First-principles data

Calculations on AlKTe<sub>2</sub> in I4/mcm with HSE yield a bulk modulus of 19 GPa. With PET-OMat-S (machine-learned potential), we obtain for Co<sub>2</sub>FeTe<sub>4</sub> in C2/m (remark: without LO-TO splitting) a top optical phonon of 219 cm⁻¹. With PBE0-1/3, we obtain for NaTbS2 in R-3m a volume of 22.9 Å³ per atom. With r²SCAN+rVV10+SOC, we obtain for AgCuNi in Imma (P = 4.5 GPa) a density of states within about 0.2 eV of the Fermi level of 0.684 states/eV per atom. With GGA-PBEsol, we obtain for Ag<sub>5</sub>SbSe<sub>4</sub> in C2/m a calculated band gap of 0.00 eV. Calculations on C<sub>8</sub>H<sub>9</sub>NOS in P-1 (P = 1.5 GPa) with rVV10 yield a volume of 8.9 Å³ per atom. In the lab, C8H9NOS (P-1) at ambient pressure shows a volume of 10.35 Å³/atom (223 K, diffraction). With r²SCAN+D3(BJ), we obtain for C<sub>3</sub>H<sub>6</sub>N<sub>10</sub>O<sub>3</sub> in P1 (P = 2 GPa) (remark: doubtful) a lattice constant a of 3.867 Å and a longest distance from O to its first shell of neighbours of 1.267 Å. When C3H6N10O3 (P1) is measured, a = 3.994, b = 6.999, c = 7.979 Å (single crystal, 296 K, single-crystal XRD, on the paper's own axes). With SevenNet-0 (machine-learned potential), we obtain for CoNi<sub>3</sub>Pd<sub>3</sub> in R3m a shear modulus (Hill average) of 53.44 GPa, a Young's modulus (Hill average) of 145.7 GPa, an elastic constant C11 of 292.9 GPa, an elastic constant C12 of 148.1 GPa, an elastic constant C13 of 106.1 GPa and an elastic constant C33 of 295.1 GPa. With EAM (force field), we obtain for Co<sub>6</sub>CuTa in P4/mmm (uniaxial [001] strain of +3%, laterally clamped) an energy relative to the unstrained cell of 7.060 meV/atom and a uniaxial stress, positive in tension of 6.170 GPa. With BEEF-vdW, we obtain for Ag<sub>5</sub>Au<sub>3</sub> in Amm2 (remark: doubtful: it includes the strain energy of another functional's geometry) an energy of formation of -0.01 eV per atom. Calculations on Fe<sub>3</sub>Ga<sub>3</sub>HfRh<sub>3</sub>Ti<sub>2</sub> in Imm2 with PET-OMat-S (machine-learned potential) yield a shear modulus (Hill average) of 98.44 GPa, a Young's modulus (Hill average) of 251.6 GPa, a Poisson's ratio (Hill average) of 0.278, a longitudinal speed of sound in a polycrystal of 5.764 km/s, a transverse speed of sound in a polycrystal of 3.195 km/s and an elastic Debye temperature of 442.1 K. With HSE, we obtain for Bi<sub>2</sub>ClLaO<sub>4</sub> in P4/mmm ((001)-plane biaxial strain: -0.5%) a mean electron mass of 0.29 electron masses.